Within PET-OMat-S (machine-learned potential), MgNi<sub>2</sub>Te<sub>3</sub> (space group P6<sub>3</sub>22) (-0.8% (0001) biaxial strain) is found to have a volume per atom of 21.0 Å³/atom.

C<sub>18</sub>H<sub>15</sub>IF<sub>3</sub>NO (space group P1) was studied in rVV10 (remark: doubtful: the cell isn't fully relaxed), where its bulk elastic modulus equals 14 GPa.

Within DFT-HSE06, La<sub>3</sub>Mg<sub>4</sub>Lu (space group P4/mmm) (+2.25% (001) biaxial strain, out-of-plane dimension fixed) is found to have an average DOS within approximately ±0.2 eV of the Fermi level of 1.024 states/eV per atom, a strain-induced change in total energy of 7.578 meV atom⁻¹ and an average in-plane stress (tensile positive) of 1.633 GPa.

Within HSE06@PBE, orthorhombic perovskite magnesium metagermanate is found to have a calculated VBM–CBM gap of 4.96 eV. In the lab, MgGeO3 (Pbca) shows an optical gap of 5.68 eV (polycrystal, 295 K, diffuse reflectance).